First-principles data

When lutetium pyrogermanate (space group C2/m) is calculated with DFT (r2SCAN), the bulk modulus K is 142 GPa. When Cu2CoO5(10-1) surface (space group C2/c) is calculated with RPBE (remark: on (10−1), nearest to O), the dissociative adsorption barrier of gas-phase H2 (RPBE) is 0.536 eV and the RPBE transition-state energy for H2 dissociation is 0.54 eV. We ran DFT (r2SCAN) on LaZrPt (space group P4/nmm) and found that its formation energy per atom is -0.91 eV atom⁻¹. When YMg2Si2(10-13) surface (space group P-3m1) is calculated with DFT (r2SCAN), the work function φ is 3.87 eV. When magnesium aluminum oxide spinel is calculated with r²SCAN+rVV10, the energy separation to the next conduction band at the CBM is 2.84 eV, the minimum VB1–VB2 splitting over states near the VBM is 0.00 eV, the effective hole mass mh* along the direction of smallest mass is 3.76 m_0, the hole effective mass in the heaviest direction is 3.76 m_0, the magnitude of the exchange splitting of the valence band edge is 0.00 eV and the separation ΔE between the top valence band and the next lower band at the hole band edge is 0.07 eV. When Ba2Cd(BO3)2 (space group C2/m) is calculated with DFT (r2SCAN), the net magnetization is 0.00 Bohr magnetons per atom. We ran r²SCAN+U on Rb2MgV2O7 (space group P-421m) and found that its bulk modulus K is 41 GPa. We ran DFT (r2SCAN) on BaPb2(SO4)3 (space group P1) and found that its average volume per atom is 13.7 Å³ per atom. We ran DFT (r2SCAN) on HfCo3 (space group Pm-3m) and found that its average volume per atom is 12.7 Å³ per atom. When Ta2Rh5Ge (space group P4/mmm) is calculated with DFT (r2SCAN), the vF (rms) is 4.37 10⁵ m/s, the plasma frequency along the a axis is 3.82 eV, the ħω_p,b is 3.82 eV and the c-axis plasma frequency is 5.48 eV. When 3R beta-CuSCN (space group R3m) is calculated with DFT (r2SCAN), the bulk modulus K is 53 GPa. When BiAsSe3 (space group R3m) is calculated with r²SCAN+rVV10, the bulk modulus K is 37 GPa. We ran the study of adsorption in HSE06 (starting from r²SCAN's structures) on Cu2CdSiSe2S2(100) surface (space group C2) and found that its ΔE_H* (HSE06) is 1.45 eV. When TiNb2B4(110) surface (space group Immm) is calculated with DFT (r2SCAN), the surface energy σ is 3.25 J/m^2. When Ta7Mo5 (space group P4/mmm) is calculated with DFT (r2SCAN), the shear modulus G is 63 GPa and the E-modulus is 174 GPa. When Cs2TaNiS4 (space group C2/c) is calculated with hybrid DFT (HSE06), the theoretical smallest direct gap is 2.58 eV and the theoretical band-gap energy (incl. SOC) is 2.57 eV. When MgAs2 (space group I4122) is calculated with r²SCAN's harmonic phonons, and in part a learned potential's expansion of a structure that it relaxed and DFT didn't, the zero-point renormalization of the band gap (r2SCAN phonons) is -62 meV, the zero-point plus thermal band-gap renormalisation at 300 K (r²SCAN phonons) is -139 meV and the dE_g/dT near 300 K (r2SCAN phonons) is -0.375 meV/K. We ran r²SCAN+rVV10, averaged at 300 K on M'-YTaO4 (space group P2/c) and found that its average effective mass of holes is 2.34 m_0. We ran r²SCAN+U on Na2Ba2FeTi3Si4O18 (space group P1) (remark: the magnetic order is undecided) and found that its maximum on-site magnetic moment is 3.36 Bohr magnetons, its saturation magnetization is 0.12 T and its energy change from FM to the most stable non-FM ordering is 0.0 meV per magnetic atom. When TlAg3Cu4Al8Te16 (space group I-4) is calculated with HSEsol, the theoretical energy band gap is 0.58 eV. When Tl3Sb2Cl9 (space group Pnma) is calculated with r²SCAN+rVV10, the density is 4.68 g/cm3, the ΔE vs. competing phases is 24 meV atom⁻¹ and the cohesive energy is 2.89 eV atom⁻¹. When Cs2Sn2O3 (space group Pnma) is calculated with DFT (r2SCAN), the average volume per atom is 27.8 Å³ per atom. Experimentally, it has a volume of 26.63 Å³/atom (diffraction). We ran r²SCAN+rVV10 on olivine-type Mg2SnS4 and found that its formation energy per atom is -1.18 eV atom⁻¹. When CsLa2CuSe4 (space group Cmcm) is calculated with DD-r²SCANH with spin-orbit coupling, the smallest vertical gap relative to the band gap Eg, both from DD-r2SCANH is 0.05 eV.